PBEsol predicts that Ni2P2U in #139 (+0.75% uniaxial strain parallel to [110]) has a magnetic moment per atom of 0.3 μB/atom. BLYP predicts that Hf2Ir2Co2InPb in P-4m2 has a magnetic moment per atom of 0.0 μB/atom. PBEsol predicts that Cu2Mn3Zn3 in #71 has a magnetic moment per atom of 1.1 μB/atom. PBEsol predicts that CrRh2Te4 in #12 ((100) biaxial strain, ε = -1%) has a magnetic moment per atom of 0.4 μB/atom. optPBE-vdW gives XA-type CoFe2Si a magnetic moment per atom of 1.2 μB/atom. Experimentally, CoFe2Si (F-43m) has a saturation moment per atom of 1.3 μB (polycrystal, 1.8 K, SQUID magnetometry). HSE06 gives C18H19Br2FeN6O3S2 in Cc a magnetic moment per atom of 0.1 μB/atom. HISS predicts that CrN5Nb3V in #160 has a magnetic moment per atom of 0.4 μB/atom. LDA+U predicts that O12ReU3 in #229 ((110) biaxial strain, ε = +2.25%) has a magnetic moment per atom of 0.1 μB/atom. PBEsol+SOC predicts that NpNi2 in R-3m (+0.5% uniaxial strain along [0001]) has a magnetic moment per atom of 0.0 μB/atom. When unstrained NpNi2 (Fd-3m) is measured, the saturation moment per atom is 0.4 μB. r2SCAN predicts that CsO4Rb2Rh in #119 ([001] axis strained by -3%, remaining dimensions unchanged) has a magnetic moment per atom of 0.2 μB/atom. rMS-RPBEl gives Ni2NpSi2 in #139 a magnetic moment per atom of 0.0 μB/atom. PBEsol+SOC predicts that Co5Ga2Mn in #139 has a magnetic moment per atom of 1.1 μB/atom. mBEEF gives CoGeLa in #129 a magnetic moment per atom of 0.2 μB/atom. PBEsol gives Cr3N6NbV2 in #156 (remark: doubtful) a magnetic moment per atom of 0.5 μB/atom. r2SCAN gives BaFeO6Se in #5 (ferromagnetic alignment) a magnetic moment per atom of 0.2 μB/atom. r2SCAN gives GeMnSn in #107 (++−− spin pattern) a magnetic moment per atom of 0.0 μB/atom. LDA predicts that Ag2CoGeSe4 in #31 (90° spin-spiral state) (remark: doubtful: this method may have relaxed the cell to another structure than the given one) has a magnetic moment per atom of 0.0 μB/atom. MS2 gives Au5CoNi2 in #139 a magnetic moment per atom of 0.4 μB/atom. HSE06 predicts that CoRh2Si in #139 has a magnetic moment per atom of 0.6 μB/atom. HSE06 gives Co2CuIO6 in #146 a magnetic moment per atom of 0.4 μB/atom. EV93 gives GdNiSb2 in #129 a magnetic moment per atom of 1.8 μB/atom. r2SCAN predicts that Co4NiRh3 in #99 (-1.5% uniaxial strain parallel to [110]) has a magnetic moment per atom of 1.3 μB/atom. SOGGA predicts that Y2Co4Si3P in P4mm (spins alternating (100) planes) has a magnetic moment per atom of 0.0 μB/atom. r2SCAN gives Co4Ir3 in #160 (-1% uniaxial strain parallel to [1-100]) a magnetic moment per atom of 1.2 μB/atom.